Cu2SiO4 (space group I-42d), +1.6% biaxial strain in the (001) plane
functional: WC
magnetic moment per atom: 0.0 μB per atom

Co2MgMn (space group P4/mmm), biaxially strained by -2.25% in the (001) plane
functional: HSE03
remark: doubtful: it relaxed to a cell whose proportions differ from the given one's by over 8%
magnetic moment per atom: 1.9 μB per atom

Al3CoIr2Ti3 (space group P-62m)
functional: DFT-r2SCAN
magnetic moment per atom: 0.1 μB per atom

BCuHgO4Zn (space group I-4)
functional: MS1
magnetic moment per atom: 0.0 μB per atom

Cu4Ti3 (space group I4/mmm), +1% axial strain in the [001] direction
functional: AM05
remark: doubtful: the run may have ended in a false, metastable or unconverged electronic or spin state
magnetic moment per atom: 0.0 μB per atom

Fe4PdV (space group F-43m), constrained to the NbFe4Pd lattice
functional: DFT-r2SCAN
remark: doubtful
magnetic moment per atom: 1.4 μB per atom

CoO12Y6 (space group R-3), constrained to the Sc6CoO12 lattice
functional: DFT-HSE06
magnetic moment per atom: 0.2 μB per atom

Co4Ni (space group I4/m)
functional: DFT-r2SCAN
magnetic moment per atom: 1.6 μB per atom

FeIr7 (space group Fm-3m), under an applied pressure of 20 GPa
functional: AM05
remark: not the ground state
magnetic moment per atom: 0.1 μB per atom

Ti2CuAl3 (space group R-3m)
functional: DFT (LDA)
magnetic moment per atom: 0.0 μB per atom

Cu3Ni (space group Pm-3m), constrained to the PtCu3 lattice
functional: WC
magnetic moment per atom: 0.0 μB per atom

Co3Fe2Mn (space group P4/mmm)
functional: HSE03
magnetic moment per atom: 2.4 μB per atom

Ag4RuTi3 (space group P4/mmm)
functional: PBEsol+SOC
magnetic moment per atom: 0.1 μB per atom

MnCoNiAl (space group F-43m)
functional: r2SCAN+rVV10
magnetic moment per atom: 1.3 μB per atom
expt.: MnCoNiAl (alloy, Pm-3m): saturation moment per atom = 1.175 μB (5 K, magnetisation isotherm to 50 kOe)

OTiY3 (space group Pm-3m)
functional: PBEsol+SOC
remark: doubtful: the run may have ended in a false, metastable or unconverged electronic or spin state
magnetic moment per atom: 0.0 μB per atom

Ir2CoGa (space group P4/mmm)
functional: OFR2
remark: not the ground state
magnetic moment per atom: 0.4 μB per atom